When a neutral Se interstitial in TeSe5 (P1) (30-atom cell) is calculated with revPBE+D3(BJ), the calculated width of the largest electronic gap close to E_F is 0.816 eV and the calculated E_LUMO − E_HOMO is 0.816 eV. Experiment gives Al2SiO5 (P-1) a band gap of 9.4 eV (kyanite, 300 K, normal-incidence specular reflectance). We ran HSE on kyanite (Al2SiO5) and found that its calculated width of the largest electronic gap close to E_F is 7.720 eV and its calculated E_LUMO − E_HOMO is 7.720 eV. In experiments on GaAl2N3 (alloy, P63mc), the band gap is 4.87 eV (film, optical transmittance and reflectance). We ran GGA-PBEsol on Pb substituting for Ga in GaAl2N3 (Cmc21) (1 in 4) and found that its calculated width of the largest electronic gap close to E_F is 1.679 eV and its calculated E_LUMO − E_HOMO is 0.000 eV. As measured, Si0.70Ge0.30 (alloy, amorphous) has an optical gap of 1.5 eV (film, hydrogenated amorphous alloy). When neutral Ge_Si (site 4 of 4) in orthorhombic Ge3Si7 (Imm2) (cell size N_atoms = 30) is calculated with GGA-PBE, the calculated width of the largest electronic gap close to E_F is 0.711 eV and the calculated E_LUMO − E_HOMO is 0.711 eV. We ran r2SCAN0 on a neutral In-on-Ga antisite in InGaSSe (P-6m2) (32-atom cell) and found that its calculated width of the largest electronic gap close to E_F is 2.623 eV and its calculated E_LUMO − E_HOMO is 2.623 eV. When neutral In_Al in tetragonal Li2InAlS4 (I-4) (cell size N_atoms = 32) is calculated with HSE06@PBE, the calculated width of the largest electronic gap close to E_F is 3.782 eV and the calculated E_LUMO − E_HOMO is 3.782 eV. We ran MS2 on a neutral H interstitial in SnGe4Se2Te3 (Cm) (30-atom cell) and found that its calculated width of the largest electronic gap close to E_F is 0.257 eV and its calculated E_LUMO − E_HOMO is 0.000 eV. We ran r²SCAN on tetragonal LuSi2NbO8 (I-4m2) and found that its calculated width of the largest electronic gap close to E_F is 3.258 eV and its calculated E_LUMO − E_HOMO is 3.258 eV. We ran GGA-PBE on neutral V_Te (site 4 of 4) in monoclinic Ge7S2SeTe4 (Cm) (cell size N_atoms = 42) and found that its calculated width of the largest electronic gap close to E_F is 0.344 eV and its calculated E_LUMO − E_HOMO is 0.344 eV. When neutral Li_i in rhombohedral Al2TeSe (R3m) (cell size N_atoms = 28) is calculated with PBE+D3, the calculated width of the largest electronic gap close to E_F is 0.951 eV and the calculated E_LUMO − E_HOMO is 0.000 eV. We ran DFT-LDA on SnGe3Se3Te (Pm) and found that its calculated width of the largest electronic gap close to E_F is 0.226 eV and its calculated E_LUMO − E_HOMO is 0.226 eV. We ran GGA-PBE on a neutral Se-on-S antisite in a sheet of WSSe (36-atom cell) and found that its calculated width of the largest electronic gap close to E_F is 1.701 eV and its calculated E_LUMO − E_HOMO is 1.701 eV. We ran HSEsol on Bi substituting for Sn in Sn2GeSiO8 (Cmmm) (1 in 4) and found that its calculated width of the largest electronic gap close to E_F is 1.140 eV and its calculated E_LUMO − E_HOMO is 0.000 eV. When undoped ZnTiO3 (R-3) is measured, the band gap is 3.1 eV. When Sb_Ti in hexagonal zinc metatitanate (1-in-8 replacement) is calculated with PBE0+D3(BJ), the calculated width of the largest electronic gap close to E_F is 4.229 eV, the calculated E_LUMO − E_HOMO is 0.948 eV, the M_tot per cell is 1 μ_B and the maximum local spin moment is 0.172 μ_B. When undoped RbBr (rocksalt, Fm-3m) is measured, the band gap is 7.4 eV. When S substituting for Br in rock-salt RbBr (Fm-3m) (25% S) is calculated with HSE06+D3(BJ) (remark: doubtful: the run may have ended in a false, metastable or unconverged electronic or spin state), the calculated width of the largest electronic gap close to E_F is 3.863 eV, the calculated E_LUMO − E_HOMO is 0.000 eV and the maximum local spin moment is 0.567 μ_B. When neutral V_O (6-fold site) in orthorhombic potassium niobate (Amm2) (cell size N_atoms = 30) is calculated with GGA-PBE, the calculated width of the largest electronic gap close to E_F is 1.769 eV and the calculated E_LUMO − E_HOMO is 0.000 eV. When Ni_Ag (site 2 of 2) in monoclinic K2Ag2SiGeO6 (C2) (1-in-6 replacement) is calculated with HSE, the calculated width of the largest electronic gap close to E_F is 1.827 eV, the calculated E_LUMO − E_HOMO is 1.827 eV, the M_tot per cell is 1 μ_B and the maximum local spin moment is 0.914 μ_B. When neutral S_Sn (next to 5 S and 1 Se) in monoclinic TiSn3S6Se2 (Cm) (cell size N_atoms = 24) is calculated with DFT-LDA, the calculated width of the largest electronic gap close to E_F is 0.210 eV and the calculated E_LUMO − E_HOMO is 0.210 eV. We ran WC on a neutral Al-on-In antisite in Ga2AlInO6 (R3) (40-atom cell) and found that its calculated width of the largest electronic gap close to E_F is 2.629 eV and its calculated E_LUMO − E_HOMO is 2.629 eV. As measured, GaAl3N4 (alloy, P63mc) has a band gap of 5.2 eV (film, doped, 295 K, photoluminescence). When Si substituting for N in GaAl3N4 (P-43m) (1 in 16) is calculated with HSE, the calculated width of the largest electronic gap close to E_F is 1.339 eV, the calculated E_LUMO − E_HOMO is 0.000 eV, the M_tot per cell is 1 μ_B and the maximum local spin moment is 0.217 μ_B. Experiment gives MgZnO2 (alloy, P63mc) a band gap of 4.5 eV (film). When rhombohedral MgZnO2 (R-3m) ((0001) biaxial strain ε = +2.4% (a {111} plane of the underlying cubic structure)) is calculated with GGA-PBEsol, the calculated width of the largest electronic gap close to E_F is 2.420 eV and the calculated E_LUMO − E_HOMO is 2.420 eV. We ran PBEsol+D3(BJ) on neutral V_As (next to 4 Ga) in monoclinic Ga2Al2P3As (Pm) (cell size N_atoms = 32) and found that its calculated width of the largest electronic gap close to E_F is 0.239 eV and its calculated E_LUMO − E_HOMO is 0.000 eV. When N_O (site 2 of 3) in monoclinic Cs2Al2As2O7 (C2) (1-in-14 replacement) is calculated with r²SCAN, the calculated width of the largest electronic gap close to E_F is 2.102 eV and the calculated E_LUMO − E_HOMO is 1.505 eV. Experiment gives undoped Si3N4 (amorphous) a band gap of 5.0 eV (approximate value). When Bi substituting for Si in β-Si3N4 (P63/m) (1 in 12) is calculated with PBE+D3(BJ), the calculated width of the largest electronic gap close to E_F is 1.530 eV and the calculated E_LUMO − E_HOMO is 0.000 eV. Experimentally, HInO2 (Pmn21) has an optical gap of 3.7 eV (at an unstated temperature, by diffuse reflectance, on a powder). When neutral H_i in orthorhombic HInO2 (Pmn21) (cell size N_atoms = 32) is calculated with r2SCAN+D3(BJ)-ATM, the calculated width of the largest electronic gap close to E_F is 2.483 eV and the calculated E_LUMO − E_HOMO is 0.000 eV. When SiC (P63mc) is measured, the band gap is 3.2 eV (2H). We ran WC on 2H-silicon carbide and found that its calculated width of the largest electronic gap close to E_F is 2.171 eV and its calculated E_LUMO − E_HOMO is 2.171 eV. When tetragonal HZO (P-4m2) is calculated with GGA-PBE, the calculated width of the largest electronic gap close to E_F is 4.287 eV and the calculated E_LUMO − E_HOMO is 4.287 eV. When Al substituting for In in Sc3In2N5 (R-3m) (1 in 6) is calculated with GGA-PBE, the calculated width of the largest electronic gap close to E_F is 1.171 eV and the calculated E_LUMO − E_HOMO is 1.171 eV. As measured, undoped HfS2 (P-3m1) has a band gap of 1.96 eV. We ran revPBE on Sc substituting for Hf in 1T-HfS2 (P-3m1) (under +3% of biaxial strain in the (0001) plane, 1 in 9) and found that its calculated width of the largest electronic gap close to E_F is 1.062 eV and its calculated E_LUMO − E_HOMO is 0.000 eV. We ran r2SCAN+D3(BJ) on a neutral Sn vacancy in HfSnS4 (P3m1) (24-atom cell) and found that its calculated width of the largest electronic gap close to E_F is 1.028 eV and its calculated E_LUMO − E_HOMO is 1.028 eV. We ran r2SCAN+D3(BJ) on Sc substituting for Th in BaThBr6 (Pmma) (1 in 4) and found that its calculated width of the largest electronic gap close to E_F is 2.434 eV and its calculated E_LUMO − E_HOMO is 0.000 eV. When hexagonal Ag2InGaO4 (P-6m2) is calculated with GGA-PBE, the calculated width of the largest electronic gap close to E_F is 0.313 eV and the calculated E_LUMO − E_HOMO is 0.313 eV.